DFT results

| Formula | Space group | Case | Functional | Result | measured |
|---|---|---|---|---|---|
| In2AlP2Sb | P3m1 | on the lattice of In2AlAs2Sb | revPBE+D3(BJ) | calculated band gap E_g 0.00 eV | - |
| 2H-tungsten(IV) selenide | P63/mmc | ε_biax = +0.75% in the (0001) plane | GFN1-xTB (tight binding) | hole effective mass (harmonic mean over directions) 0.725 m_0; E(ε) − E(0) 1.338 meV per atom; ⟨σ_∥⟩ (tension positive) 1.475 GPa | WSe2 (single layer, P63/mmc): hole mass = 0.54 m_e (monolayer, film, ARPES) |
| ZrSSe | - | isolated sheet, strained -0.8% along both in-plane axes | PBEsol | average distance from each atom to its closest neighbor 2.584 angstrom; distance between the outermost atomic planes 3.053 angstrom; min. Zr–1NN distance 2.537 angstrom; distance from Zr to its farthest first-shell neighbor 2.678 angstrom | - |
| BaZn2Si2 | Imm2 | - | PET-MAD-S 1.6 (machine-learned potential) | Hill-averaged shear modulus G_H 35.75 GPa; Young's modulus (Voigt–Reuss–Hill average) 89.25 GPa | - |